Simulation summary

Formula & Symmetry & Case & measured & Theory & Remark & Result \\
\hline
TiO2 & P6222 & -2% biaxial strain in the (10-10) plane & unstrained TiO2 (P42/mnm): volume 10.40 Å³/atom (diffraction) & optB88-vdW & - & volume per atom 19.7 A^3/atom \\
Na2TaNbO6 & #123 & - & - & MACE-MPA-0 (machine-learned potential) & - & Hill shear modulus 99.60 GPa; Hill-averaged Young's modulus 252.8 GPa; c11 392.0 GPa; c12 77.93 GPa; c13 77.12 GPa; c33 395.4 GPa \\
Fe2Pt3Ni3 & P4mm & +1% biaxial strain in the (001) plane & - & GGA-PBEsol & - & volume per atom 12.7 A^3/atom \\
3R-molybdenum diselenide & - & biaxial ε_∥ = -1%, (0001) plane & unstrained MoSe2 (P63/mmc): smallest direct gap 1.54 eV (spectroscopic ellipsometry) & GW (G₀W₀@PBE) & - & theoretical direct band gap 2.041 eV \\
ilmenite-type potassium metaantimonate & - & - & - & GGA-PBEsol & - & c33 88.01 GPa; c44 23.66 GPa; ν_H 0.295; speed of sound (longitudinal, polycrystalline) 5.117 km s⁻¹; transverse elastic wave velocity in the polycrystal 2.760 km s⁻¹; elastic-constant Debye temperature T_D 368.1 K \\
KScSn2O6 & Amm2 & - & - & GGA-PBEsol & - & formation energy from the elements -2.05 eV/atom \\
HfCo6Ge6 & P6/mmm & -1.6% uniaxial strain along [1-100] & - & GGA-PBE & - & mean transverse strain ε_trans 0.362 % \\
GeSi3 & P-4m2 & -4.5% biaxial strain in the (001) plane & - & r²SCAN & - & E_strained − E_unstrained 50.08 meV/atom; direction-averaged in-plane stress σ_ip (positive for tension) -9.031 GPa \\
YNbO4 & I-4m2 & - & - & GGA-PBEsol & doubtful & conduction-band effective mass 0.46 m_0 \\
ZrTiN2 & #123 & - & - & PET-MAD-S 1.6 (machine-learned potential) & - & volume per atom 11.0 A^3/atom \\
silver aluminate & #194 & biaxial ε_∥ = +0.5%, (0001) plane & - & PBE+D3(BJ) & - & conduction-band effective mass 0.46 m_0 \\
14H-silicon carbide & #156 & biaxial ε_∥ = -3.6%, (0001) plane & unstrained SiC (P3m1): volume 10.35 Å³/atom (diffraction) & GFN1-xTB (tight binding) & - & volume per atom 10.6 A^3/atom \\
HfTiO4 & P-4m2 & at 6 GPa & - & r²SCAN & doubtful & conduction-band effective mass 1.15 m_0 \\
Ba3SnTi2O9 & #123 & - & - & PBEsol+U & - & conduction-band effective mass 0.50 m_0 \\
Rb2ZnSeSO6 & #166 & - & - & SevenNet-0 (machine-learned potential) & - & K_0 44 GPa \\
TaNb3C2N2 & #12 & biaxial ε_∥ = +3%, (100) plane & - & GGA-PBE & - & DOS near E_F (about ±0.2 eV) 0.381 states/eV per atom; E_strained − E_unstrained 30.63 meV/atom; direction-averaged in-plane stress σ_ip (positive for tension) 14.65 GPa \\